Calculated properties

compound	symmetry	case	expt.	functional	cell volume per atom [A^3/atom]
In1 N2 Sc1	R-3m	-	-	revPBE	12.4
Al3 In1 P4	P-43m	-	-	PBE	22.2
hcp Mg	P6<sub>3</sub>/mmc	-	volume 23.24 Å³/atom (diffraction)	PBE	22.9
NbMoCo6	P-6m2	-	-	PBE	11.7
Al1 C1 N1 Nb1	P3m1	-	-	MACE-MPA-0 (machine-learned potential)	12.8
As1 Na3	P6<sub>3</sub>/mmc	-	volume 25.17 Å³/atom (diffraction)	PBEsol	24.7
Nb1 O1	Pm-3m	-	volume 12.44 Å³/atom (diffraction)	PET-OMAD-S (machine-learned potential)	12.3
C1 N1 Zr3	R3m	-	-	PET-OMat-S (machine-learned potential)	15.2
As1 Ga2 In1 P2	P3m1	-	-	PBE	23.7
Cd2STe	P-4m2	-	-	PBE+D3(BJ)	29.6
rock-salt PbSe	Fm-3m	-	volume 28.67 Å³/atom (298 K, diffraction)	PBE	30.0
zinc-blende CdTe	-	+1.2% biaxial strain in the (001) plane	unstrained CdTe (F-43m): volume 34.01 Å³/atom (diffraction)	PBEsol	34.6
C2 Mo1 W1	Pmm2	1 + 1 superlattice	-	r2SCAN	10.4
N4 Nb1 Ti2 Zr1	P4mm	-	-	revPBE	10.8
Ge1 Si3	Fmm2	+2% uniaxial strain along [100]	-	r2SCAN	22.1
Zr	Fm-3m	-	Zr (Im-3m): volume 23.72 Å³/atom (diffraction)	WC	22.4
NbW3	Fm-3m	-	-	PBE	16.5
cubic ZnSe	-	+1% biaxial strain in the (001) plane	unstrained ZnSe (F-43m): volume 22.76 Å³/atom (diffraction)	AM05	23.3
ZrNbMo2	Fm-3m	-	-	r2SCAN	17.5
InBPSb	P3m1	-	-	LDA	21.0
C	R-3m	at 2 GPa	C (Fd-3m) at ambient pressure: volume 5.67 Å³/atom (323 K, diffraction)	LDA	8.5
La1 Zn1	Pm-3m	at 4 GPa	La1 Zn1 (Pm-3m) at ambient pressure: volume 26.37 Å³/atom (diffraction)	PBEsol	23.5
Ge3 O8 Si1	Immm	-	-	PET-OMAD-S (machine-learned potential)	9.0
B2 RuAl	-	-0.75% biaxial strain in the (111) plane	unstrained RuAl (Pm-3m): volume 13.39 Å³/atom (diffraction)	r2SCAN	13.1